Calculated properties

| Formula | Space group | System | Theory | Result | measured |
|---|---|---|---|---|---|
| ordered NaAl₀.₅Ga₀.₅F₄ | Amm2 | - | PET-MAD-S 1.6 (machine-learned potential) | highest Gamma-point phonon wavenumber of the calculated cell 671.0 1/cm | - |
| Li2CoAlO4 | C2/m | - | GGA-PBEsol | highest Gamma-point phonon wavenumber of the calculated cell 637.3 1/cm | - |
| ordered CoSi₀.₂₅Ge₀.₇₅ | R3 | - | vdW-DF-cx | highest Gamma-point phonon wavenumber of the calculated cell 395.9 1/cm; alloy formation enthalpy from the P213 parent compounds CoSi and CoGe 18.31 meV per atom | - |
| HfZrSe6 | - | sheet | PET-MAD-S 1.6 (machine-learned potential) | highest Gamma-point phonon wavenumber of the calculated cell 305.9 1/cm; mixing energy relative to isostructural ZrSe₃ and HfSe₃ sheets 0.634 meV per atom | - |
| beta-SiC | - | - | Tersoff (force field) | highest Gamma-point phonon wavenumber of the calculated cell 973.6 1/cm; alloy formation energy referenced to the Fd3̄m phases of carbon and silicon -338.4 meV per atom | - |
| ordered PbTe₀.₂₅S₀.₇₅ | Pm3̄m | - | GGA-PBE | highest Gamma-point phonon wavenumber of the calculated cell 112.7 1/cm | - |
| GdN | Fm3̄m | - | GGA-PBE | highest Gamma-point phonon wavenumber of the calculated cell 371.4 1/cm; maximum site-projected spin moment 6.806 Bohr magnetons | GdN (Fm-3m): ordered moment = 7 μB (film, 79.4 nm, for Gd, SQUID saturation magnetisation) |
| NaNbO₃ | R3c | - | PET-OMAD-S (machine-learned potential) | highest Gamma-point phonon wavenumber of the calculated cell 888.2 1/cm | - |
| ordered CdSe₀.₂₅S₀.₇₅ | P4̄3m | - | GGA-PBEsol | highest Gamma-point phonon wavenumber of the calculated cell 276.1 1/cm; alloy formation enthalpy from the F4̄3m parent compounds CdS and CdSe 4.479 meV per atom | - |
| Cs₂PtCl₃F₃ | Fmm2 | - | PET-MAD-S 1.6 (machine-learned potential) | highest Gamma-point phonon wavenumber of the calculated cell 543.2 1/cm | - |
| TlAlSe₂ | I4/mcm | - | PET-OMAD-S (machine-learned potential) | highest Gamma-point phonon wavenumber of the calculated cell 390.9 1/cm | - |
| La₂Zn₆PbSi₃ | P6̄m2 | - | PET-OMat-S (machine-learned potential) | highest Gamma-point phonon wavenumber of the calculated cell 299.5 1/cm | - |
| TiGeO₄ | Cmmm | - | GGA-PBEsol | highest Gamma-point phonon wavenumber of the calculated cell 798.5 1/cm | - |
| PdCo5NiAgIn4 | Pmm2 | - | SevenNet-0 (machine-learned potential) | highest Gamma-point phonon wavenumber of the calculated cell 246.5 1/cm | - |
| ordered ZnTe₀.₇₅S₀.₂₅ | P4̄3m | - | PET-MAD-S 1.6+D3(BJ) (machine-learned potential) | highest Gamma-point phonon wavenumber of the calculated cell 267.0 1/cm; alloy formation enthalpy from the F4̄3m parent compounds ZnTe and ZnS 42.25 meV per atom | - |
| Ta4CrW3N8 | P3m1 | - | PET-OMat-S (machine-learned potential) | highest Gamma-point phonon wavenumber of the calculated cell 595.0 1/cm; alloy formation enthalpy from the P6̄m2 parent compounds TaWN₂ and TaCrN₂ -14.53 meV per atom | - |